DFT results

According to AM05, SrMg2PtSn (Fmm2) has a mean density of states in a window of roughly ±0.4 eV centred on EF of 0.522 states/eV per atom.
At the DFT-r2SCAN level, ordered SnS0.125Se0.75Te0.125 (Cmmm) (on the lattice of Pb8SSe6Te) shows a calculated band-gap energy of 0.00 eV.
At the DFT-r2SCAN level, Li2AgAsS4 (I-42m) shows a hole eff. mass (directional harmonic avg.) of 1.285 mₑ.
At the DFT-r2SCAN level, AuInS2 (P-4m2) shows a theoretical density of 6.472 g/cc, a mean NN distance of 2.502 Å, a length of lattice vector a of 4.067 Å, a lattice constant c of 5.831 Å and a ⟨dNN⟩ (Au site, 4-fold coordination) of 2.503 Å.
At the DFT-PBEsol level, ordered Sn0.375Ge0.625 (P-43m) shows a formation energy of 0.04 eV per atom.
At the TASK level, Ba2AuP (R-3m) (remark: doubtful) shows a hole eff. mass (directional harmonic avg.) of 1.689 mₑ.
According to DFT-HSE06, FrPdO2 (Cmcm) has a calculated band-gap energy of 0.00 eV.
At the DFT-PBEsol level, V4Cr (R-3m) (+0.75% shear strain between [11-20] and [0001]) shows a lowest zone-centre optic mode frequency (negative when imaginary) of 219.6 cm⁻¹.
At the DFT-r2SCAN level, Cu4MnSe4 (I-42m) (at 4 GPa) shows a change in cell volume of -5.063 %.
At the DFT-HSE06 level, IrGe2 (Pnnm) shows a Debye temperature derived from elastic moduli of 350.7 K.
At the DFT-r2SCAN level, ordered ZnSe0.5S0.25Te0.25 (Cm) shows a mean interatomic distance between sulfur and its 4 nearest neighbouring atoms of 2.390 Å and a mean interatomic distance between selenium and its 4 nearest neighbouring atoms of 2.468 Å.
According to DFT-r2SCAN, ZnWO4 (zinc tungstate) (P2/c) (-2.4% uniaxial strain along [001]) has a static relative permittivity of 17.0. Experimentally, unstrained ZnWO4 (P2/c) has a static permittivity of 15 (microwave permittivity).